crystal  symmetry  system  method  result  observed
Co8P8Te5Se3  P1  -2% biaxial strain in the (001) plane  TPSSh  calculated smallest valence-to-conduction band gap at the same k-point 1.203 eV  -
CaHfN2  P4/nmm, #129  -  HSE  calculated smallest valence-to-conduction band gap at the same k-point 2.863 eV; hole eff. mass (directional harmonic avg.) 0.615 m0  -
C11H7N  P21, #4  -  SCC-DFTB+LJ (tight binding)  calculated smallest valence-to-conduction band gap at the same k-point 3.145 eV  -
Cu4Zn2SiGeSe6Te2  Pm  -  HSE  calculated smallest valence-to-conduction band gap at the same k-point 0.889 eV  -
LaSiO  R-3m, #166  -  HSE  calculated smallest valence-to-conduction band gap at the same k-point 1.234 eV; hole eff. mass (directional harmonic avg.) 1.267 m0; median optical transition energy 3.963 eV  -
MgBrI  P63mc, #186  at 4 GPa  PBEsol+D3(BJ)  calculated smallest valence-to-conduction band gap at the same k-point 3.166 eV  -
PSeF3  Pmn21  at 8 GPa  DD-RSH-CAM  calculated smallest valence-to-conduction band gap at the same k-point 6.673 eV  -
NbI5  P-1, #2  -  GLLB-SC  calculated smallest valence-to-conduction band gap at the same k-point 1.421 eV  -
MgZn2O3  I-4m2  +2% biaxial strain in the (110) plane  HSE06@PBE  calculated smallest valence-to-conduction band gap at the same k-point 3.130 eV  MgZn2O3 (alloy, P63mc): band gap = 3.99 eV (film, optical transmission)
CaSiH6  R-3, #148  -  EV93  calculated smallest valence-to-conduction band gap at the same k-point 4.085 eV  -
6H-SiC  P63mc, #186  started as P63mc  HSE  calculated smallest valence-to-conduction band gap at the same k-point 4.152 eV  SiC (3C, F-43m): smallest direct gap = 6.0 eV (298 K)
In2B4N3As3  Amm2, #38  -  HSE06+D3(BJ)  calculated smallest valence-to-conduction band gap at the same k-point 0.804 eV  -
Cl  Cmce  -  HSE06+D3  calculated smallest valence-to-conduction band gap at the same k-point 4.379 eV  -
RbMg4P3  R-3m, #166  -  r²SCAN  calculated smallest valence-to-conduction band gap at the same k-point 1.844 eV  -
2H-SrNiO3  -  -  LDA  calculated smallest valence-to-conduction band gap at the same k-point 1.273 eV  -
Rb2SnCl4  C2/m  -  BEEF-vdW  calculated smallest valence-to-conduction band gap at the same k-point 3.039 eV  -